Simulation summary

Formula  Space group  Case  measured  Functional  Calculated bandgap energy [eV]
K2HgO2  I4/mmm  -  -  GLLB-SC  4.67
N3NbTa2  R32  +3.6% biaxial strain in the (0001) plane  -  HSE06  0.00
rock-salt SY  Fm-3m  +1.6% biaxial strain in the (001) plane  unstrained SY (Fm-3m): band gap 0 eV (a metal, no gap)  PBEsol  0.00
Mo3Ag  P4/mmm  -  -  r2SCAN+SOC  0.00
Ta3NbC2  P3m1  -  -  HSE03  0.00
ordered In0.5Al0.5P  P3m1  +0.8% biaxial strain in the (0001) plane  In0.5Al0.5P (zincblende random alloy, F-43m): smallest direct gap 2.6 eV (film, low-temperature optical absorption)  GW (G₀W₀@PBE)  2.16
ordered Ga0.5Al0.5N  R3m  at 3 GPa  -  HSE06@PBE  4.16
CO4Zr  I41/amd  -  -  vdW-DF  3.91